First-principles data

We ran MACE-MPA-0 (machine-learned potential) on Sc$_{2}$VAsO$_{8}$ (space group I$\bar{4}$) (uniaxially strained by +2% along [001]) and found that its strain energy per atom is 1.731 meV/atom and its uniaxial tensile stress (negative in compression) is 2.473 GPa.
When VHf2TaSi4 (space group Pmmm) (at 6 GPa) is calculated with PET-MAD-S 1.6 (machine-learned potential), the volume is 15 Å³/atom.
When Zr$_{2}$Pt$_{2}$Se$_{7}$Te (space group P3m1) (+2.4% [1$\bar{1}$00]/[11$\bar{2}$0] shear strain) is calculated with r²SCAN+D3(BJ), the mean density of states in a window of roughly ±0.4 eV centred on E$_{F}$ is 0.181 states/eV per atom, the strain energy per atom is 2.116 meV/atom and the shearing stress is 1.179 GPa.
We ran HSE06 on NaYO2 (space group R-3m) and found that its volume is 14 Å³/atom. Measurements on NaYO2 (C2/c) find a volume of 13.62 Å³/atom (diffraction).
When Hf2Nb2WC5 (space group R3m) (at 6 GPa) is calculated with MACE-MPA-0 (machine-learned potential), the volume is 11 Å³/atom.
When CdSr$_{2}$RhO$_{5}$ (space group Immm) is calculated with PBEsol+DMFT, the largest local d moment surviving at long times in the paramagnet is 0.272 μB, the largest instantaneous d-shell moment m$_{inst}$ is 1.359 μB and the m*/m$_{band}$ is 1.308.
We ran PBEsol on NiAgGe$_{2}$ (space group P2$_{1}$/m) and found that its theoretical E$_{gap}$ is 0.0 eV.
When gallium vanadate (GaVO$_{4}$) (space group Cmcm) (uniaxially strained by +1.5% along [100]) is calculated with PBEsol, the strain energy per atom is 1.504 meV/atom and the uniaxial tensile stress (negative in compression) is 2.904 GPa.
We ran AM05 on SrFeAlSe$_{4}$ (space group P4/nbm) and found that its mean density of states in a window of roughly ±0.4 eV centred on E$_{F}$ is 0.404 states/eV per atom, its spin polarization around the Fermi energy is -2.74 % and its largest atomic spin magnetic moment is 3.512 μB.
When rhombohedral graphite (carbon) (space group R$\bar{3}$m) (uniaxially strained by +1% along [0001]) is calculated with r²SCAN+rVV10, the volume is 9 Å³/atom. In experiments on unstrained C (R-3m), the volume is 8.74 Å³/atom (diffraction).
When yttrium dodecaboride (YB$_{12}$) (space group Fm$\bar{3}$m) is calculated with PBEsol, the bulk modulus K is 225 GPa.
We ran HSE06+D3(BJ) on Sb3Se4 (space group R-3m) and found that its theoretical E$_{gap}$ is 0.0 eV.